1. Ti3Ir2NiInAl2 [#38]: r²SCAN volume 15.3 Å³ per atom
2. ZrAuAg2 [I4/mmm]: HSE06 computed band gap 0.00 eV
3. MoVS2Se2 [#156], at 1 GPa: HSE12s computed band gap 0.00 eV
4. HfTiCSi [Pmn21]: PBEsol lattice constant a 3.042 Å, lattice constant b 6.955 Å, lattice constant c 5.100 Å, density 8.202 g/cm³, mean distance to the nearest neighbour 2.220 Å
5. intermetallic NbVAu2 [#123], +1.5% biaxial strain in the (110) plane: HSE03 density of states within about 0.2 eV of the Fermi level 0.747 states/eV per atom, mean Fermi velocity 3.807 10⁵ m/s, energy relative to the unstrained cell 2.276 meV/atom, mean in-plane stress, positive in tension 3.014 GPa
6. hexagonal lanthana, +2.4% shear strain between [0001] and [11-20]: r²SCAN lowest optical phonon at the zone centre (negative if imaginary) 101.1 cm⁻¹, mean lattice thermal conductivity at 300 K 3.818 W/(m K), lattice thermal conductivity across the c axis at 300 K 3.929 W/(m K), lattice thermal conductivity along the c axis at 300 K 3.595 W/(m K), mean lattice thermal conductivity at 300 K with a single isotope of each element 3.819 W/(m K)
7. Ge [P43212], -1.5% biaxial strain in the (001) plane: LDA volume 19.6 Å³ per atom [expt.: unstrained Ge (P43212): volume 20.45 Å³/atom (diffraction)]
8. MgCd3S2Te2 [#6]: PBEsol bulk modulus 47 GPa
9. MgGeO3 [P21/m]: SevenNet-0+D3(BJ) (machine-learned potential) formation energy -2.21 eV per atom [expt.: MgGeO3 (phase not stated): formation enthalpy -1208.3 kJ/mol, or -2.5046 eV/atom (298 K)]
10. Ga2NP [#156], +2.4% biaxial strain in the (10-10) plane, other dimensions held: OFR2 (remark: doubtful: the average over energy may be far from the value at the Fermi level itself, and can even change the other way) density of states within about 0.2 eV of the Fermi level 0.088 states/eV per atom
11. Bi2STeBr2 [#156]: DD-RSH-CAM computed smallest direct gap 1.878 eV
12. indium gallium phosphide InGa2P3 [#119], at 4 GPa: PET-MAD-S 1.6 (machine-learned potential) volume 20.9 Å³ per atom
13. intermetallic YPd2Al [#166]: r²SCAN density of states within about 0.2 eV of the Fermi level 0.502 states/eV per atom, mean Fermi velocity 6.428 10⁵ m/s, Drude plasma energy (mean over directions) 6.288 eV, Drude plasma energy (in the basal plane) 6.965 eV, Drude plasma energy (along c) 4.645 eV, resistivity times mean free path, ρλ (mean over directions) 9.817 10⁻¹⁶ Ω m²
14. intermetallic La2YGa [#123], on the lattice of La2YSn: HSE06 mean Fermi velocity 3.448 10⁵ m/s
15. HfV3S3Se5 [#156], on the lattice of HfSn3S3Se5: rVV10 lowest optical phonon at the zone centre (negative if imaginary) -148.3 cm⁻¹
16. TiNbAl2 [Pmn21]: PET-OMAD-S (machine-learned potential) bulk modulus 125 GPa
17. scandium tin nitride Sc6Sn2N [#164]: MACE-MPA-0 (machine-learned potential) (remark: without LO-TO splitting) highest zone-center phonon frequency 440 cm⁻¹
18. LaGeS [#129]: rev-vdW-DF2 computed band gap 0.00 eV
19. intermetallic NbMo2 [#123]: MS2 (remark: doubtful) density of states within about 0.2 eV of the Fermi level 0.499 states/eV per atom
20. Cs5AgO2Te [#123]: r2SCAN+D4 mean electronic relative permittivity 3.472, long-wavelength refractive index (mean over directions) 1.863
21. intermetallic MgPd2Ga [#194]: MACE-MPA-0 (machine-learned potential) (remark: without LO-TO splitting) highest zone-center phonon frequency 224 cm⁻¹
22. intermetallic HfCu4Zn [#216]: revTPSS volume 13.1 Å³ per atom
23. Cd4ZnSe2Te3 [#44]: r²SCAN formation energy -0.63 eV per atom
24. ordered MgTe0.5S0.5 [#6]: PET-OMat-S (machine-learned potential) volume 28.2 Å³ per atom
25. ordered BeS0.5Se0.5 [#115]: HSE06 computed smallest direct gap 3.628 eV
26. MgScNO [P4/mmm], -2.4% uniaxial strain along [001]: r²SCAN volume 10.5 Å³ per atom
27. ScAsSe [I4/mmm]: PBEsol bulk modulus 92 GPa
28. Hf3Zr2S6Se4 [#156], at 1 GPa: HSE06+D3(BJ) volume 21.8 Å³ per atom
29. yttrium platinum arsenide YPt5As [#123]: LDA (remark: doubtful: it includes the strain energy of another functional's geometry) formation energy -0.68 eV per atom
30. intermetallic ScCo2Sn [#225]: r2SCAN+rVV10 volume 14.6 Å³ per atom [expt.: volume 14.81 Å³/atom (diffraction)]
31. PbSiO4 [#113]: GW (G0W0 from HSE06) computed band gap 1.78 eV
32. LaLu3N2Se2F2 [#8], -1% biaxial strain in the (010) plane: DD-r2SCANH+SOC computed band gap 3.10 eV